DFT-LDA gives MoRuCuAl6 [I4mm] a cell length a of 3.976 Å, a cell parameter along the c axis of 18.65 Å, a density of 4.760 g/cm3 and an average nearest-neighbor distance of 2.490 Å.
GFN1-xTB (tight binding) predicts that Al5P4As [I-4, tetragonal] (-1% biaxial strain in the (001) plane) has a mean atomic volume of 21 Å³/atom.
DFT-LDA predicts that AlGaScN3 [Imm2, orthorhombic] (+2% biaxial strain in the (001) plane) has a computed smallest direct gap of 2.271 eV.
RPBE gives quartz (SiO2) [P3221, trigonal] a mean atomic volume of 14 Å³/atom. Experiment gives it a volume of 12.58 Å³/atom (298 K, diffraction).
PET-OMat-S (machine-learned potential) gives HfSn2 [P6222] (+2.4% biaxial strain in the (0001) plane) an E_strain of 10.95 meV/atom and a ⟨σ∥⟩ (tension positive) of 2.983 GPa.
DFT (PBE) predicts that AlNaTe2 [I4/mcm, tetragonal] (-0.5% biaxial strain in the (001) plane) has a mean atomic volume of 30 Å³/atom.
DFT (PBE) gives InFe2 [Cmmm, orthorhombic] (remark: not the ground state) a magnetic moment per atom of 0.0 μ_B/atom.
SevenNet-l3i5 (machine-learned potential) predicts that Ru2CrTaN4 [P3m1, trigonal] has a lowest zone-center optical phonon frequency (negative if imaginary) of -108.8 cm^-1.
PET-OMAD-S (machine-learned potential) gives VTi2HfSi8 [Pm, monoclinic] a B0 of 137 GPa.
GW (G0W0 from PBE) predicts that GaInS2 [R3m, rhombohedral] has a computed smallest direct gap of 1.861 eV.
DFT (PBE) gives a sheet of Sb2Se3 an average nearest-neighbor distance of 2.695 Å, an out-of-plane distance between the outermost atoms of 5.860 Å, a cell length a of 4.036 Å, a b-axis lattice constant of 10.51 Å and an average distance from the Se site to its first coordination shell of 2.748 Å.
DFT (PBEsol) predicts that NiTaSi2 [P4/mmm, tetragonal] has a density of 9.334 g/cm3, an average nearest-neighbor distance of 2.612 Å, a cell length a of 3.875 Å, a cell parameter along the c axis of 3.505 Å and an average Ta-site bond length (12 nearest neighbors) of 2.655 Å.